Simulation summary

Task: estimate the DFT (PBEsol) result for Zn2Hg4TeSSe4 (Cm) (1 + 1 superlattice).
Answer: volume 26.9 Å³/atom

Q: What does HSE06 hybrid DFT give for NiCoV2Si2 (P-3m1) (superlattice with a 2 + 2 repeat)?
A: The density of states within about 0.4 eV of the Fermi level is 0.496 states/eV per atom.

Task: estimate the PET-OMat-S (machine-learned potential) result for SnCo2Mn (Fm-3m).
Answer: volume 13.4 Å³/atom
Experimentally, SnCo2Mn (Fm-3m) has a volume of 13.57 Å³/atom (diffraction).

Q: What does HSE06+D3(BJ) give for a 2D sheet of Ta2CSeTe (bilayer, 0° twist, Te atop C)?
A: The density of states within about 0.2 eV of the Fermi level is 0.168 states/eV per atom.

Task: estimate the MS2 result for AuAg (R-3m).
Answer: density of states within about 0.4 eV of the Fermi level 0.271 states/eV per atom

Q: What does PET-MAD-S 1.6 (machine-learned potential) give for AgAsSe (Pnma)?
A: The volume is 25.7 Å³/atom.

Q: What does r2SCAN meta-GGA give for ordered Ta2.5Nb2.5Ru (P2/c) (superlattice with a 2 + 2 repeat)?
A: The mean distance from Ta to its 8 nearest neighbours is 2.822 Å and the mean distance from Nb to its 8 nearest neighbours is 2.820 Å.

Task: estimate the r2SCAN+D3(BJ) result for a sheet of BSe (two layers, turned 180°, Se over a hollow).
Answer: electron affinity 2.98 eV

Q: What does DFT (PBEsol) give for PdCoLa2Ge4Si2 (P4mm) (superlattice with a 1 + 1 repeat)?
A: The formation energy is -0.72 eV/atom.

Q: What does optB88-vdW give for PdTeSe (P3m1) (superlattice with a 1 + 1 repeat)?
A: The elastic Debye temperature is 198.9 K.
When PdTeSe (alloy, CdI2-type 1T, Se/Te disordered, P-3m1) is measured, the Debye temperature is 213 K (calorimetric, specific heat).

Task: estimate the DFT-LDA result for AlB2-type zirconium boride (P6/mmm).
Answer: bulk modulus 264 GPa
Experimentally, ZrB2 (P6/mmm) has a bulk modulus of 218 GPa.

Task: estimate the vdW-DF2 result for Sn2NiCdN4 (I-4) (superlattice with a 1 + 1 repeat).
Answer: density of states within about 0.4 eV of the Fermi level 0.324 states/eV per atom, spin polarisation near the Fermi level -88.70 % and largest spin moment on one atom 1.389 μB